DFT results

With Boltzmann equation in PET-MAD, on a structure that the potential relaxed and DFT didn't, we obtain for ZrBiBaCs3Te3 (P2_1/c) (temperature: 300) an orientationally averaged κph at T = 300 K from the BTE with MLIP force constants of 0.24 W/m-K, a largest principal value of the lattice thermal conductivity tensor at 300 K (machine learning interatomic potential, phonon BTE) of 0.27 W/m-K, a phonon thermal conductivity κph in the direction where it is lowest, from the Boltzmann equation with an ML potential at 300 K of 0.22 W/m-K, a ratio of maximum to minimum directional lattice thermal conductivity at 300 K from the Boltzmann transport equation with a machine learning interatomic potential of 1.21, a κL,avg (300 K, isotopically pure, BTE, MLIP) of 0.25 W/m-K and an average phonon linewidth-to-frequency ratio at 300 K from the Boltzmann transport equation with a machine-learned interatomic potential of 4.29 %.
Calculations on NaInBi (P4/nmm) with r2SCAN+rVV10 yield a spectral bandwidth of optical hyperbolicity of 0.47 eV, a C* of 3, a CIE 1976 lightness (L*) of 73, a colour coordinate a* of 3, a CIE 1976 colour parameter b* of -1 and a lowest principal plasma energy of 1.53 eV.
Calculations on Ho3Sc2Al4 (P63/mcm) with r²SCAN yield a density of 5.61 g/cm³, an energy relative to competing phases of 69 meV per atom and a DOS at the Fermi level of 0.79 per eV per atom.
Calculations on a (1-10)-oriented surface of GaZnCd2Si2As5S (P1) with r²SCAN yield a surface energy γ of 0.55 J/m².
With r²SCAN, we obtain for TaZn2N3 (Imm2) a volume of 12.5 Å3/atom.
With r2SCAN+rVV10, we obtain for SrCu2Sn2Te4 (Cm) a heat of formation of -0.54 eV/atom.
Calculations on WCo2 (I4/mmm) with r²SCAN yield a density of 13.47 g/cm³, an energy relative to competing phases of 142 meV per atom, a cohesive energy Ec of 5.66 eV/atom and a DOS at the Fermi level of 0.25 per eV per atom.
Calculations on NbTiTe4 (P2/m) with r2SCAN+D4 yield a bulk modulus B of 30 GPa.
With r²SCAN, we obtain for a (10-14)-oriented surface of karelianite (divanadium trioxide) a work function φ of 4.15 eV. When V2O3 (R-3c) is measured, the work function is 4.9 eV (average for clean surface).
With r2SCAN+rVV10, we obtain for Mg3Y4Li (Pmmm) a total magnetic moment per atom of 0.00 μ_B/atom.
Calculations on HfZr2TiHg4 (P4/mmm) with PBEsol yield a density of 12.71 g/cm³, an energy relative to competing phases of 10 meV per atom and a DOS at the Fermi level of 0.84 per eV per atom.
Calculations on tellurium(IV) oxide (I4_1/amd) with HSE06 yield a volume of 16.0 Å3/atom. When TeO2 (P41212) is measured, the volume is 14.70 Å³/atom (diffraction).
Calculations on TaCsB2O6 (Pmn2_1) with HSE06 yield a calculated smallest direct gap of 5.27 eV.
With HSE06, we obtain for zinc tin nitride (Pmc2_1) a calculated smallest direct gap of 1.31 eV.
With r²SCAN, we obtain for a (111)-oriented surface of Hf8O15 (P1) a surface energy γ of 1.46 J/m².
Calculations on HgZnI4 (I-4) with LDA yield a total magnetic moment per atom of 0.00 μ_B/atom.
Calculations on tricalcium diantimonide (Pnma) (temperature: 300) with r²SCAN yield a c-axis lattice thermal conductivity at 300 K from the Boltzmann transport equation with r2SCAN of 1.36 W/m-K.
Calculations on AgNaI2 (P4/mmm) with r2SCAN+rVV10 yield a density of 5.36 g/cm³, an energy relative to competing phases of 27 meV per atom and a cohesive energy Ec of 2.65 eV/atom.
With r²SCAN, we obtain for a (010)-oriented surface of Zr4HfThGe2O16 (P2) a surface energy γ of 1.52 J/m².
With Boltzmann equation in r2SCAN, we obtain for TaAu2CuTe4 (P3_1) a relative coherence contribution to the lattice thermal conductivity at 300 K (BTE, r2SCAN) of 3.59 %, an anisotropy factor κ_lat(max)/κ_lat(min) at T = 300 K from the BTE with the r2SCAN meta-GGA of 1.01, a lowest principal lattice thermal conductivity at 300 K from the phonon Boltzmann equation with r2SCAN force constants of 1.56 W/m-K, a mean ratio of phonon line width to phonon frequency at 300 K (DFT-BTE, r2SCAN) of 2.58 % and a κl,avg (300 K, phonon BTE, r2SCAN) of 1.56 W/m-K.
Calculations on Nb5TiGeSb (Pmm2) with r²SCAN yield a volume of 17.6 Å3/atom.
With r2SCAN0, we obtain for sodium holmium tetrafluoride (C2/m) (remark: 4f levels left out) a calculated smallest direct gap of 10.68 eV.
With Boltzmann equation in PET-MAD, on a structure that the potential relaxed and DFT didn't, with Ge's mass set to 31, we obtain for Pt2GeP2S (P2_1) (temperature: 300, mass of: Ge, mass: 31.0) a coherence fraction κC/κL at 300 K (MLIP, BTE, one element's mass changed) of 0.15 %, a relative contribution of four-phonon processes to the scattering of heat-carrying modes at 300 K, from the Boltzmann transport equation with a machine-learned potential and one element's atomic mass modified of 3.8 %, a phonon mean free path at 50% cumulative lattice thermal conductivity at 300 K (BTE, machine-learning potential, one element's mass changed) of 179.0 nm, a lattice thermal conductivity along the a axis at 300 K from the Boltzmann transport equation using a machine learning interatomic potential, with the mass of one element altered of 33.27 W/m-K, a κL along b at 300 K (BTE, MLIP, one element's mass modified) of 33.53 W/m-K and a phonon thermal conductivity in the c direction at 300 K from the Boltzmann transport equation using a machine-learned interatomic potential, with one element's mass altered of 32.37 W/m-K.
Calculations on BiAsO3 (P21/c) with G0W0@r2SCAN (with r2SCAN's spin-orbit coupling added) yield a calculated Eg^dir (G0W0+SOC) of 4.51 eV and a calculated minimum direct gap minus fundamental gap from G0W0 with spin-orbit coupling of 0.21 eV.